## FeCoNi (P2/m), +1.6% axial strain in the [001] direction
PBE results
net magnetization: 1.6 Bohr magnetons per atom
lab value: unstrained Fe0.3333Co0.3333Ni0.3333 (alloy, Fm-3m): saturation moment per atom = 1.7 μB (5 K, SQUID magnetometry)

## Li5CrSi2O8 (C2)
r2SCAN results
net magnetization: 0.2 Bohr magnetons per atom

## Pd4Ni3Cu6Ga (R3)
PBE results
net magnetization: 0.0 Bohr magnetons per atom

## MnNbAs2 (P-3m1)
r2SCAN results
net magnetization: 0.7 Bohr magnetons per atom

## Rb2LiFeF6 (P-3m1)
r2SCAN results
net magnetization: 0.5 Bohr magnetons per atom

## CrFe3O6 (R3)
r2SCAN results
net magnetization: 0.8 Bohr magnetons per atom

## Sr2TiRuO6 (I4/m), lattice parameters set to Sr2HfRuO6 values
vdW-DF results
net magnetization: 0.2 Bohr magnetons per atom

## ordered FeSe0.5Te0.5 (P3m1)
rSCAN results
net magnetization: 0.0 Bohr magnetons per atom

## MnBiInTe4, isolated sheet
rSCAN results
net magnetization: 0.7 Bohr magnetons per atom

## Hf4CrN5 (I4/m), -3% biaxial strain in the (001) plane
MS2 results
remark: doubtful: the run may have ended in a false, metastable or unconverged electronic or spin state
net magnetization: 0.1 Bohr magnetons per atom

## NiZnO2 (Cm)
PBEsol results
remark: not the ground state
net magnetization: 0.0 Bohr magnetons per atom

## Ba2RuTaO6 (P4/mmm)
LDA results
net magnetization: 0.1 Bohr magnetons per atom

## ZnVCrO4 (Imma)
PBEsol results
net magnetization: 0.1 Bohr magnetons per atom

## Mn6RuPdN2 (P4/mmm)
r2SCAN results
net magnetization: 2.3 Bohr magnetons per atom

## L10 NiFe, initial space group P4/mmm
PBE results
net magnetization: 1.6 Bohr magnetons per atom
lab value: Fe0.5Ni0.5 (alloy, Fm-3m): saturation moment per atom = 1.69 μB (experimental value quoted from Swartzendruber et al.)

## Cu6NiO4 (P21212)
r2SCAN results
net magnetization: 0.2 Bohr magnetons per atom

## PbSrFeBiO6 (F-43m), 9 GPa
PBEsol results
remark: not the ground state
net magnetization: 0.3 Bohr magnetons per atom

## ScMn2Sb2 (P-3m1), +2.4% (0001) biaxial strain
PBE results
net magnetization: 0.0 Bohr magnetons per atom

## MnCoB2 (Pmn21), +1.6% axial strain in the [100] direction
LDA results
net magnetization: 0.5 Bohr magnetons per atom
lab value: unstrained Co0.5Mn0.5B (alloy, Pnma): saturation moment per atom = 0.4245 μB (VSM)

## TiCrN2 (Fd-3m)
LDA results
net magnetization: 0.4 Bohr magnetons per atom

## Y2ScTiO6 (I4/m)
r2SCAN results
net magnetization: 0.1 Bohr magnetons per atom

## TaVSe5 (I4mm), 4.5 GPa
PW91 results
net magnetization: 0.0 Bohr magnetons per atom

## nickel oxide (NiO) (Cmce), lattice parameters set to SnO values
LDA results
net magnetization: 1.0 Bohr magnetons per atom

## CoBC (P-6m2), at 3 GPa
PBEsol results
net magnetization: 0.5 Bohr magnetons per atom